{"compound": "MgGeN2", "space_group": "I-42d", "system": "S substituting for N, 1 in 20", "method": "PBEsol", "substitution energy E_sub [eV]": 2.28}
{"compound": "Pd2InSb", "space_group": "#14", "method": "r²SCAN+SOC", "near-Fermi-level density of states (DOS, window half-width ≈ 0.4 eV) [states/eV per atom]": 0.287}
{"compound": "ScZrIn", "space_group": "#107", "system": "(100) surface, slab thickness = 6.6 Å", "method": "vdW-DF2", "near-Fermi-level density of states (DOS, window half-width ≈ 0.2 eV) [states/eV per atom]": 1.484}
{"compound": "ScNiAl", "space_group": "#157", "system": "neutral vacant Ni site (6-fold site), 27-atom supercell", "method": "r²SCAN", "mean radial shift ⟨Δr⟩ of the defect's first neighbours (negative if inward) [angstrom]": -0.189, "maximum atomic displacement in the host lattice [angstrom]": 0.254}
{"compound": "AgSbS2", "space_group": "#13", "method": "PBEsol", "cell volume per atom [A^3/atom]": 20.8, "measured": "AgSbS2 (C2/c): volume 23.17 Å³/atom (diffraction)"}
{"compound": "Rb2Ag4S3", "space_group": "C2/m", "system": "I substituting for S (site 3 of 3), 1 in 12", "method": "r²SCAN+rVV10", "theoretical largest gap near E_F [eV]": 0.214, "theoretical energy of the lowest unoccupied state relative to the highest occupied state [eV]": 0.000}
{"compound": "MgTl2SiTe4", "space_group": "I-42m", "method": "HISS", "theoretical direct band gap [eV]": 1.252}
{"compound": "TaMoS3Te", "space_group": "#10", "system": "ultrathin sheet, 1 monolayer", "method": "MS0", "theoretical energy band gap [eV]": 0.00}
{"compound": "CaMnGe2O7", "space_group": "C2", "system": "Cl substituting for O (site 2 of 4), 1 in 21", "method": "HSE06", "length of lattice vector a [angstrom]": 6.641, "lattice constant b [angstrom]": 8.543, "unit-cell edge length c [angstrom]": 4.821, "mean dopant-site bond length (CN = 2) [angstrom]": 2.331, "ΔV/V (per-atom volumes) [%]": 4.363}
{"compound": "PbCdSn2S4", "space_group": "#6", "system": "ultrathin sheet, 1 monolayer", "method": "r²SCAN+rVV10", "cleavage energy E_cl [J/m^2]": 0.66}
{"compound": "rutile TiO2", "space_group": "#136", "system": "substitutional Br impurity at the O site, with 12.5% bromine", "method": "r²SCAN", "theoretical largest gap near E_F [eV]": 0.920, "theoretical energy of the lowest unoccupied state relative to the highest occupied state [eV]": 0.000, "measured": "undoped TiO2 (rutile, P42/mnm): band gap 3.0 eV"}
{"compound": "In7AlAs5Sb3", "space_group": "#6", "system": "neutral antisite In on the As sublattice (site 3 of 5), 32-atom supercell", "method": "HISS", "remark": "doubtful: the moment doesn't fit the electron count, so bands are partly filled on this k-mesh", "theoretical energy of the lowest unoccupied state relative to the highest occupied state [eV]": 0.000, "net spin magnetic moment per cell [μ_B]": 1.25, "maximum local spin moment [μ_B]": 0.200}